TiNbRu2Co2 (Imm2), +2.25% biaxial strain in the (010) plane / r²SCAN / density of states within about 0.2 eV of the Fermi energy: 1.215 states/eV per atom / energy difference ΔE with respect to the unstrained lattice: 16.11 meV per atom / ⟨σ∥⟩ (tension positive): 8.073 GPa
ordered In0.25Al0.75As0.25Sb0.75 (Amm2) / r²SCAN / electron band mass: 0.09 mₑ
ZnRuPd6 (P4/mmm) / MACE-MPA-0 (machine-learned potential) (remark: without LO-TO splitting) / highest phonon wavenumber at q = 0 (without LO–TO splitting): 202 1/cm
TlCu2InCl6 (R-3), -2.25% uniaxial strain along [11-20], other dimensions held / HSE06 / mean nearest-neighbor separation: 2.372 Å / shortest Cl nearest-neighbour distance: 2.246 Å / first-shell Cl bond distance (max.): 2.256 Å
VFe (P4/mmm) / r²SCAN (remark: doubtful) / V/N: 12 Å³/atom [measured: VFe (Pm-3m): volume 12.32 Å³/atom (diffraction)]
CsLiInBi (R3m) / HSE06 / V/N: 38 Å³/atom
Pd2Co3Pt2Ni (I-4m2), +0.75% biaxial strain in the (100) plane / HSE06 / spin polarization near the Fermi level: -38.13 % / maximum local spin moment: 2.493 μB
VMo2TaS8 (P3m1) / HSE06 / density of states within about 0.4 eV of the Fermi energy: 0.143 states/eV per atom / spin polarization near the Fermi level: 7.89 % / maximum local spin moment: 1.169 μB